Within r2SCAN+D3(BJ), Bi substituting for Ge in alpha-quartz GeO2 in P3121 (1 in 9) is found to have a substitution energy of 3.68 eV.
Within PET-OMAD-S (machine-learned potential), Zr2Ta4Mo2Si3Ge in C2 is found to have a bulk modulus of 176 GPa.
Within hybrid DFT (HSE06), Au4HfSc in C2/m is found to have a calculated band gap of 0.00 eV.
Within DFT (LDA), Ga7Te10 in R32 (remark: doubtful: it includes the strain energy of another functional's geometry) is found to have a formation energy of -0.26 eV/atom. As measured, it has a formation enthalpy of -958 kJ/mol (relying on a tabulated enthalpy of Ga₂Te₃, at 298 K, by the electromotive force method).
Within DFT-PBEsol, the (11-20) surface of TiHf2NbC4 in R3m (6.4 Å film) is found to have a density of states within about 0.2 eV of the Fermi level of 0.427 states/eV per atom.
Within DFT-PBEsol, Cl2K(010) surface in C2/m (slab thickness = 10.8 Å) is found to have an ionization energy of 5.44 eV.
A V_S[0] center (site 3 of 6) in CdMgS6Zn4 in P3m1 (36 atoms per supercell, pure elements as reference) was studied in PET-MAD-S 1.6+D3(BJ) (machine-learned potential), where its formation energy equals 4.28 eV.
Within LDA (VWN), CuMg2Ni(110) surface in Fm-3m (slab thickness = 8.7 Å) is found to have a density of states within about 0.2 eV of the Fermi level of 0.501 states/eV per atom.
A Sc_W center (next to 6 Se) in MoSe3Te5W3 in P3m1 (on 1 of 9 sublattice sites) was studied in r2SCAN+rVV10, where its substitution energy equals -1.92 eV.
Within PET-MAD-S 1.6 (machine-learned potential), a Hg_Al center (4-fold site) in Al4NiSc in P21/m (on 1 of 16 sublattice sites) is found to have a substitution energy of 1.24 eV.
Within DFT (r2SCAN), a V_Pd[0] center (site 2 of 3) in Al6AuPd5 in P2/m (24-atom host supercell) is found to have a mean outward shift of the defect site's first shell of neighbours of -0.083 Å and a largest shift of a host atom of 0.117 Å.
A (111) film of Br6Rb2Zr (≈12-Å-thick layer with the outermost Rb substituted by Cs, indices in the ordered crystal's lattice basis) was studied in vdW-DF3-opt1, where its ionization energy equals 6.28 eV.